Co₂P₂Zr (P3̄m1), under 1.5 GPa / DFT-r2SCAN / lowest q = 0 optical phonon frequency ν_opt (minus sign if imaginary): 174.3 cm⁻¹
Cl₃CsK₂ (P3̄m1) / DFT-PBEsol / lowest q = 0 optical phonon frequency ν_opt (minus sign if imaginary): 53.83 cm⁻¹
MgHgTe2 (P-4m2) / vdW-DF3-opt1 / lowest q = 0 optical phonon frequency ν_opt (minus sign if imaginary): 25.97 cm⁻¹
Ge4SeTe3 (Cmmm) / DFT (LDA) / lowest q = 0 optical phonon frequency ν_opt (minus sign if imaginary): -99.08 cm⁻¹
Bi₄MgO₈ (P1̄) / DFT-r2SCAN / lowest q = 0 optical phonon frequency ν_opt (minus sign if imaginary): 48.47 cm⁻¹
GaN₃Sc₂ (P2/m) / DFT-PBEsol / lowest q = 0 optical phonon frequency ν_opt (minus sign if imaginary): -71.03 cm⁻¹
Co₂HfSi₂ (I4/mmm), ε_biax = +1.5% in the (100) plane, all other strains zero / CHGNet 0.3.0 (machine-learned potential) / lowest q = 0 optical phonon frequency ν_opt (minus sign if imaginary): 44.66 cm⁻¹
half-Heusler titanium cobalt antimonide / DFT-r2SCAN / lowest q = 0 optical phonon frequency ν_opt (minus sign if imaginary): 237.0 cm⁻¹ / directionally averaged lattice thermal conductivity κ_L at 300 K: 24.72 W/(m·K) / κ_l,avg (300 K, no isotope scattering): 25.40 W/(m·K) [expt.: thermal conductivity = 24 W/(m K) (polycrystal, 300 K, measured total)]